Calculated properties

Compound; Space group; Functional; Formation energy from the elements [eV/atom]; lab value
InMnNi2; No. 225; PBE; -0.07; formation enthalpy = -97.99 kJ/mol, or -0.2539 eV/atom (298 K, direct reaction calorimetry)
Hg3Rb3Cs; No. 176; r2SCAN; -0.20; -
InRh2H2; No. 139; r2SCAN; -0.05; -
WNb2; No. 67; r2SCAN; -0.02; -